Simulation summary

## CdH2O2 (P-3m1), sheet, 1 layer
HSE06@PBE results
computed smallest direct gap: 3.894 eV

## LiZnPS4 (I-4), Sn_P, substituted fraction x = 1/5
DFT-PBEsol results
remark: doubtful
net spin moment of the cell: 0.461 μB
largest spin moment on one atom: 0.034 μB

## ordered W0.5Mo0.5Se2 (P-6m2), neutral V_Mo, 24 atoms/cell
DFT-HSE06 results
computed widest gap near the Fermi level: 0.454 eV
computed gap between filled and empty levels: 0.135 eV
lab value: W0.5Mo0.5Se2 (monolayer, P63/mmc): optical gap = 1.57 eV (monolayer, 300 K, photoluminescence)

## WGeSi (I4mm)
DFT (LDA) results
density of states within about 0.2 eV of the Fermi level: 0.169 states/eV per atom
mean Fermi velocity: 4.904 10⁵ m/s

## HfSnS3Se (P3m1), As_Se, substituted fraction x = 1/4
PBE+D3(BJ) results
substitution energy: 2.15 eV

## rock-salt SrSe (Fm-3m), (110) surface, 11.0 Å film
PBE0@PBE results
computed band gap: 3.26 eV
lab value: bulk SrSe (NaCl type, Fm-3m): band gap = 3.81 eV (single crystal, 2 K, indirect, X conduction band to Gamma valence band)

## YAl2N3 (Cmc21), Zn_Al, 25% Zn-doped
DFT (LDA) results
computed widest gap near the Fermi level: 1.953 eV
computed gap between filled and empty levels: 0.000 eV

## RuPtGeSi (001) (P21), 14.8 Å thick film
DFT-PBE results
work function: 4.35 eV

## PbCaO2 (100) (Pmma), 4.9 Å thick film
LAK results
computed band gap: 2.46 eV

## ZrC, (001) slab, about 9 Å thick, with hafnium in place of the outermost zirconium
DFT (LDA) results
work function: 4.41 eV

## 2H β-GaSe, Cd_Ga, substituted fraction x = 1/16
r²SCAN+D3(BJ) results
remark: doubtful
substitution energy: 1.17 eV

## rutile-type SiO2 (001), 6.7 Å thick film
DFT (LDA) results
ionization potential: 7.11 eV
lab value: SiO2 (amorphous): ionisation energy = 9.4 eV

## rutile ZnF2 (P42/mnm), neutral Zn vacancy, 24-atom cell, F-rich
DFT-PBE results
formation energy: 0.79 eV

## rock-salt TiN (Fm-3m), P substituting for N, 1 in 16
optB88-vdW results
remark: doubtful: it includes the strain energy of another functional's geometry
substitution energy: 4.32 eV

## TaNb (Cmmm), (010) surface, 18.5 Å film
DFT-PBEsol results
surface energy: 2.45 J/m²

## B20 CoSi, neutral Co_Si, 32 atoms/cell
DFT-PBEsol results
remark: doubtful: the moment doesn't fit the electron count, so bands are partly filled on this k-mesh
net spin moment of the cell: 4.305 μB
largest spin moment on one atom: 1.702 μB

## γ-Ge3N4
DFT-PBEsol results
computed band gap: 2.14 eV

## W2MoTe2SSe3, 2D sheet
DFT-PBEsol results
remark: doubtful
ionization potential: 4.99 eV

## theta-Al2O3 (001), 16.5 Å thick film
DFT-PBE results
computed smallest direct gap: 2.758 eV
lab value: bulk Al2O3 (R-3c): band gap = 9.0 eV

## MnVO4 (Cmmm)
DFT (LDA) results
net magnetic moment: 0.49 μB per atom

## FeB-type TiSi (010), 5.5 Å thick film
DFT-PBEsol results
density of states within about 0.2 eV of the Fermi level: 0.622 states/eV per atom

## Sn2SiGe3N8 (Pm)
DFT-PBEsol results
volume: 13.1 Å³ per atom

## Hf3Ge2 (100) (P4/mbm), 14.2 Å thick film
DFT-PBEsol results
work function: 3.94 eV

## zinc-blende BP (F-43m), (110) surface, 19.2 Å film
DFT-r2SCAN results
electron affinity: 5.05 eV